First-principles data

AgCuGa2O4 (P-6m2, hexagonal) / MACE-MPA-0 (machine-learned potential) / C44: 26.18 GPa / Poisson's ratio (Hill): 0.327
Pd2TiZr3 (Amm2, orthorhombic) / LDA (VWN) / calculated bandgap energy: 0.00 eV
NiPdSi (P4/nmm, tetragonal) / HSE06 / C33: 358.0 GPa / C44: 90.68 GPa / Poisson's ratio (Hill): 0.331 / longitudinal sound velocity v_l (polycrystalline): 5.969 km/s / S-wave velocity of the polycrystalline material: 2.998 km/s / Debye temperature (elastic): 431.9 K
GdB6 (Pm-3m) / HSE06 / D(E) averaged from about 0.2 eV below to about 0.2 eV above E_F: 0.104 states/eV per atom / near-E_F spin polarization: -0.89 % / maximum site-projected spin moment: 7.054 μ_B; vs measured: ordered moment 6.9 μB (for Gd, by neutron diffraction)
HfMoTi2Si4 (Pm) / HISS+SOC / D(E) averaged from about 0.2 eV below to about 0.2 eV above E_F: 0.335 states/eV per atom
RhVZr2 (P4/mmm, tetragonal) / RPA@r²SCAN / formation energy: -0.38 eV/atom
Ag2SeSiTe2 (Cmc21, orthorhombic) / LDA (remark: doubtful: it includes the strain energy of another functional's geometry) / formation energy: -0.03 eV/atom
BrLaO2Pb (I4mm, tetragonal), under biaxial strain of -1% in the (001) plane / r2SCAN / V/N: 22.2 Å³/atom
Cu3Au-type Pt3Ti / vdW-DF2 (remark: doubtful) / D(E) averaged from about 0.2 eV below to about 0.2 eV above E_F: 0.581 states/eV per atom
Mn2Sn2Sr (I4/mmm, tetragonal) / PET-OMat-S (machine-learned potential) (remark: without LO-TO splitting) / highest-frequency Γ mode without LO–TO splitting: 198 1/cm
AlIn7P8 (F-43m, cubic) / LDA / hole conductivity effective mass (directional harmonic mean): 0.164 m₀
AuLaO (P4/nmm, tetragonal) / WC / calculated bandgap energy: 0.27 eV
Mg2Se2Te3Zn3 (R3m, rhombohedral) / HSE06 / calculated lowest direct bandgap: 1.859 eV / hole conductivity effective mass (directional harmonic mean): 0.319 m₀
S3SeSn2Zn2 (Cm, monoclinic) / PBEsol (remark: without LO-TO splitting) / highest-frequency Γ mode without LO–TO splitting: 355 1/cm
KLu2NbO6 (C2/m, monoclinic) / LDA (remark: doubtful) / hole conductivity effective mass (directional harmonic mean): 1.929 m₀
Ca2HfS4 (I4/mmm) / HSE06 / formation energy: -1.82 eV/atom
Sc3YO (Pm-3m), at 0.5 GPa / HSE06 / V/N: 20.1 Å³/atom
AsCdPSn (I212121, orthorhombic) / r2SCAN / calculated bandgap energy: 0.36 eV
Co2NZn2 (P4/mmm, tetragonal) / vdW-DF2 / D(E) averaged from about 0.4 eV below to about 0.4 eV above E_F: 0.849 states/eV per atom / near-E_F spin polarization: -13.85 % / maximum site-projected spin moment: 0.629 μ_B
AlCaOP (P63mc, hexagonal), keeping the CaAlAsO lattice / HSE06+BSE / index of refraction at 589 nm (excitons included): 2.645
AlAsGa3N3 (Pm, monoclinic) / PBEsol / V/N: 13.5 Å³/atom
Be5SSe4 (R3m, rhombohedral) / PBEsol / V/N: 16.3 Å³/atom
NiTa5 (P-1, triclinic) / r2SCAN / V/N: 16.9 Å³/atom
AuCuGeMnSe4 (I-4, tetragonal) / HSE06 / formation energy: -0.43 eV/atom
antifluorite Na2S (Fm-3m, cubic) / WC / calculated bandgap energy: 2.45 eV
GeScY (P4/nmm, tetragonal) / PET-OMat-S (machine-learned potential) / C44: 43.04 GPa / Poisson's ratio (Hill): 0.233 / longitudinal sound velocity v_l (polycrystalline): 5.094 km/s / S-wave velocity of the polycrystalline material: 3.006 km/s / Debye temperature (elastic): 346.9 K
AgLaNi4 (F-43m, cubic) / PBEsol (remark: without LO-TO splitting) / highest-frequency Γ mode without LO–TO splitting: 279 1/cm
SrClI (P4/nmm), on the lattice of SrBrI / evGW0@r²SCAN / calculated bandgap energy: 6.21 eV
beta-MnNi, +4.5% uniaxial deformation along [001], cell otherwise fixed / PET-OMat-S (machine-learned potential) / wavenumber of the lowest-lying optical phonon at the Brillouin zone centre (negative if imaginary): 221.7 1/cm
AlHg3La (I4mm, tetragonal), +1% biaxial strain in (001), no Poisson relaxation / v2-sregTM / D(E) averaged from about 0.2 eV below to about 0.2 eV above E_F: 0.427 states/eV per atom
HfSi4Zr3 (Pm, monoclinic) / PBEsol / V/N: 17.1 Å³/atom
pyrite-type RuTe2 / LDA / D(E) averaged from about 0.4 eV below to about 0.4 eV above E_F: 0.612 states/eV per atom / Voigt–Reuss–Hill shear modulus: 82.60 GPa / polycrystalline Young's modulus (Hill): 206.8 GPa / C11: 287.0 GPa / C12: 65.00 GPa / C44: 67.68 GPa